Within r²SCAN+U, NaVSi2O6 in C2/c is found to have an E_f of -2.88 eV/atom.

Within HSE06+D3, silver indium telluride (AgInTe₂) in I4̄2d is found to have a calculated energy band gap of 1.12 eV. Experiment gives AgInTe2 (I-42d) a band gap of 0.96 eV.

Ta₂MoN₂ in P4/nmm was studied in r2SCAN, where its ρ_calc equals 13.84 g/cm^3, its energy relative to competing phases equals 136 meV per atom, its E_coh equals 7.18 eV/atom and its electronic density of states at the Fermi level N(EF) equals 0.32 per eV per atom.

Within r2SCAN, MgSi₁₆O₃₂ in P2/m is found to have an atomic volume of 16.9 Å^3/atom.

YMnCo₃B in P6/mmm was studied in r2SCAN, where its E_f equals -0.26 eV/atom.

Within HSE06, Cu₂HgGeTe₃S in Cm is found to have a calculated minimum direct band gap of 0.49 eV and a calculated Eg (with SOC) of 0.25 eV.

Within r2SCAN, K₃Ho(PO₄)₂ in P2₁/m is found to have an elongation of the equilibrium morphology of 1.15, a flatness of the equilibrium crystal habit of 1.45, a percentage of total facet area from the dominant form in the equilibrium morphology of 44 %, a mean surface energy of the equilibrium morphology of 0.53 J m-2, an energy of formation for a particle 5 nanometres in size of -2.771 eV/atom and an equilibrium morphology sphericity of 0.852.

MgCd₂ZnSe₄ in I4̄ was studied in HSE06, where its calculated energy band gap equals 2.23 eV.

A neutral vacancy on the Sn sublattice in Pd₇Sn₄ in P3₁21 (under tin-rich conditions) was studied in r2SCAN, where its formation enthalpy equals 1.64 eV.

Within r2SCAN, a (210)-oriented HfCuSi surface in Pnma (remark: on (210), with the saddle 0.31 eV below the gas) is found to have a r²SCAN barrier height Eb for dissociative chemisorption of gaseous NH₃ of 0.00 eV.

Within r2SCAN, Zr2CrFe3 in Amm2 is found to have an elongation of the equilibrium morphology of 1.04, a flatness of the equilibrium crystal habit of 1.01, a mean surface energy of the equilibrium morphology of 2.277 J m-2, an energy of formation for a particle 5 nanometres in size of 0.178 eV/atom and an equilibrium morphology sphericity of 0.97.

Within r2SCAN, Rb₂AgVTe₄ in Fddd is found to have a compression modulus of 15 GPa.

Mg₂O(OH)₂ in P3̄m1 was studied in r²SCAN+rVV10, where its ρ_calc equals 2.79 g/cm^3, its energy relative to competing phases equals 24 meV per atom and its E_coh equals 4.61 eV/atom.

The (001) surface of TiTa3B4 in Pmm2 was studied in PET-MAD, on structures that it relaxed and DFT didn't (remark: on the Ti side of (001), with the saddle 0.75 eV below the gas), where its H₂O dissociation barrier starting from the gas-phase molecule, with energies and relaxed structures from a machine-learned interatomic potential equals 0.00 eV.

Within r2SCAN, Zr₅VSb₂ in I4/mcm is found to have a modulus of elasticity in shear of 52 GPa and a tensile modulus of 135 GPa.

Within r²SCAN+rVV10, Fe₅B₆ in Cmmm is found to have a magnetic moment of 0.82 Bohr magnetons per atom.